Calculated properties

| formula | space group | case | measured | theory | calculated direct band gap [eV] |
|---|---|---|---|---|---|
| zinc-blende CdSe | F-43m | at 1.5 GPa | CdSe (zinc blende, F-43m) at ambient pressure: band gap = 1.71 eV | PBE+D3 | 0.616 |
| layered α-LiAlO<sub>2</sub> | - | - | - | DFT-LDA | 6.532 |
| tetragonal BaCu<sub>2</sub>Se<sub>2</sub> | I4/mmm, no. 139 | -1% biaxial strain in the (001) plane | unstrained BaCu2Se2 (Pnma): band gap = 1.8 eV (powder, 295 K, diffuse reflectance) | GGA-PBE | 0.468 |
| zinc-blende ZnTe | - | +3% uniaxial strain along [111] | unstrained ZnTe (sphalerite, F-43m): band gap = 2.25 eV (at Γ) | HSE06@PBE | 1.997 |